intermetallic Hf2VPd2 [I4/mmm]
functional: MACE-MPA-0 (machine-learned potential)
volume: 17 Å³ per atom

scandium indium selenide ScInSe2 [Amm2], fixed PrInSe2 cell
functional: LDA+U
theoretical band gap: 0.0 eV

Mg2TaN3 [C2/c]
functional: DFT-r2SCAN
lowest optical phonon at the zone centre (negative if imaginary): 118.5 cm⁻¹
mean lattice thermal conductivity at 300 K: 22.75 W/(m K)
mean lattice thermal conductivity at 300 K with a single isotope of each element: 22.94 W/(m K)

ordered Mg0.5Zn0.5Te [Pmc2_1], (100)-plane biaxial strain: +2.4%
functional: vdW-DF-C09
volume: 32 Å³ per atom

Ag1 Bi1 O1 Se1 [P4/nmm]
functional: r2SCAN+D3(BJ)
theoretical smallest direct gap: 1.030 eV

1T-TiTe2 [P-3m1], +3% shear strain between [1-100] and [11-20]
functional: DFT (LDA)
theoretical band gap: 0.0 eV
experimental value: unstrained TiTe2 (P-3m1): band gap 0 eV (metallic, no gap)

InGaB2P3Sb [Cm]
functional: r2SCAN-L
remark: doubtful: it includes the strain energy of another functional's geometry
formation energy: 0.0 eV per atom

Ga2Al3As5 [Cm]
functional: r2SCAN+D4
formation energy: -0.5 eV per atom

S3 Se1 Sn1 Ti1 [Pm]
functional: r2SCAN+D3(BJ)
density of states within about 0.2 eV of the Fermi level: 0.162 states/eV per atom

cesium silver yttrium chloride CsAg2YCl6 [R-3]
functional: DFT-HSE06
remark: without LO-TO splitting
highest zone-center phonon frequency: 252 cm⁻¹

intermetallic LaAuGa6 [P4/mmm], (100)-plane biaxial strain: +2%
functional: r2SCAN-L
volume: 20 Å³ per atom

Br1 Cl4 I1 Tl2 Zr1 [Cm], (001)-plane biaxial strain: +3%
functional: vdW-DF3-opt1
volume: 31 Å³ per atom

intermetallic ZrAuIn2 [P4/mmm]
functional: DFT-HSE06
remark: without LO-TO splitting
highest zone-center phonon frequency: 200 cm⁻¹

molybdenum aluminum germanide Mo6AlGe [Pm-3]
functional: DFT-r2SCAN
volume: 15 Å³ per atom

magnesium yttrium oxide MgY2O4 [Imma]
functional: DFT-PBEsol
mean electron effective mass: 0.41 electron masses

intermetallic IrPd3Al4 [P4/mmm]
functional: PBEsol+SOC
remark: doubtful: it includes the strain energy of another functional's geometry
formation energy: -0.9 eV per atom